First-principles data

Task: estimate the LDA+SOC result for TiTaAlC (space group P-3m1).
Answer: density of states within about 0.2 eV of the Fermi level 0.289 states/eV per atom

Q: What does rVV10 give for NbWSSe3 (space group P3m1) (2 GPa) (remark: without LO-TO splitting)?
A: The highest zone-center phonon is 384 cm⁻¹.

Task: estimate the SevenNet-0 (machine-learned potential) result for TiCu2Al (space group P63/mmc).
Answer: lowest optical phonon at the zone centre (negative if imaginary) 81.92 cm⁻¹

Q: What does SevenNet-0 (machine-learned potential) give for Ta2TiN3 (space group Amm2) (remark: without LO-TO splitting)?
A: The highest zone-center phonon is 572 cm⁻¹.

Task: estimate the PET-OMAD-S (machine-learned potential) result for GaAu2Sb (space group R-3m) (remark: doubtful: it relaxed to a cell whose proportions differ from the given one's by over 8%; without LO-TO splitting).
Answer: highest zone-center phonon 180 cm⁻¹

Task: estimate the SCAN result for PbHfO3 (lead hafnium oxide) (space group R3m) (5 GPa).
Answer: volume 14 Å³ per atom
Measurements on PbHfO3 (Pbam) at ambient pressure find a volume of 14.10 Å³/atom (100 K, diffraction).

Task: estimate the WC result for PtCdAgZn (space group P4mm) (on the lattice of PtAuAgZn).
Answer: density of states within about 0.2 eV of the Fermi level 0.305 states/eV per atom

Q: What does DFT-PBEsol give for ZrTiN2O (space group C2/m) (remark: doubtful: the cell and its end members may not have kept one structure)?
A: The energy of mixing from Ti2N2O and Zr2N2O in the C2/m structure is -45.51 meV/atom.